| Compound | Space group | System | Functional | Calculated bandgap energy [eV] | measured |
|---|---|---|---|---|---|
| AlGaSSe | P3m1 | (0001) biaxial strain, ε = -1% | evGW0@r2SCAN | 2.48 | - |
| α-tin | - | - | HSE03 | 0.00 | band gap 0 eV (at an unstated temperature) |
| SSeZn2 | P-4m2 | - | GW (G0W0@PBEsol) | 2.65 | - |
| Cd2MgTe5Zn2 | I-4m2 | - | DFT-HSE06 | 2.05 | - |
| Mo3SSe7W | P3m1 | under 3 GPa | evGW0@r2SCAN | 0.89 | - |
| ScNbS4 | P2/c | - | DFT-HSE06 | 1.10 | - |
| Pb9SeTe2 | C2/m | - | BEEF-vdW | 0.00 | - |
| Ca2V2O7 | P-1 | +2% biaxial strain in the (001) plane, other dimensions held | DFT-HSE06 | 4.46 | unstrained Ca2V2O7 (P-1): band gap 2.67 eV (powder, UV-visible absorption edge) |
| AuGeSc | F-43m | -0.8% axial strain in the [111] direction | DFT-HSE06 | 0.45 | - |
| GeSi2 | I41/amd | (001) biaxial strain, ε = +2.4% | HSEsol | 0.60 | - |
| Au3HfS4 | P-43m | - | DFT-HSE06 | 0.00 | - |
| Hf2Te6Ti | P-3m1 | (0001) biaxial strain, ε = -1% | HSE12s+SOC | 0.00 | - |
| Ge4Mo3Si2 | C222 | at the lattice parameters of Ta3Ge4Si2 | DFT (LDA) | 0.00 | - |
| As4Se5 | P21/m | at the lattice parameters of As4S5 | HSE06+D3(BJ) | 1.34 | - |
| Mg4Zn2In | R-3m | - | HSEsol | 0.00 | - |
| AuBiPb | F-43m | - | PBEsol+SOC | 0.00 | - |
| tetragonal CHN | I4mm | - | HSE06+D3 | 8.33 | - |
| CuAlTe2 | Pm | at 1.5 GPa | DD-PBE0 | 1.19 | CuAlTe2 (I-42d) at ambient pressure: band gap 2.18 eV (single crystal, 80 K, absorption edge from transmission and reflection) |
| N4YZr3 | Pm-3m | - | N12-SX | 0.00 | - |
| B19 AuTi martensite | - | (001) biaxial strain, ε = +1% | DFT-HSE06 | 0.00 | - |
| magnesium germanium phosphide | P-4m2 | -1.5% axial strain in the [100] direction | DFT-HSE06 | 0.94 | unstrained MgGeP2 (sphalerite, F-43m): band gap 2.0 eV |
| AgAlO4Si | I-4 | - | DD-RSH-CAM | 6.51 | - |
| SnPb2CGe2 | I-4m2 | +3.6% shear strain between [001] and [110] | DFT-HSE06 | 0.00 | - |
| CdB2GeO6 | R-3 | - | DFT-PBEsol | 3.46 | - |
| H2Lu2SeTe | P-6m2 | m/n superlattice, m = 1, n = 1 | DFT-HSE06 | 2.20 | - |
| C3GeSi4 | P-43m | +3% (001) biaxial strain, out-of-plane dimension fixed | DFT-r2SCAN | 0.00 | - |
| O3PdTe | P21/m | (001) biaxial strain, ε = -0.5% | rVV10 | 0.50 | - |
| AlC2V4Zn | P-6m2 | - | HISS | 0.00 | - |
| B2CIr2Y | I4/mmm | - | DFT-r2SCAN | 0.00 | - |
| GePdTi | P-62m | (0001) biaxial strain, ε = +3.6% | DFT-HSE06 | 0.00 | - |
| InSe2Y | R3m | - | TASK | 1.51 | - |
| wurtzite aluminium phosphide | - | (0001) biaxial strain, ε = -0.8% | r2SCAN50 | 4.91 | unstrained AlP (F-43m): band gap 2.49 eV |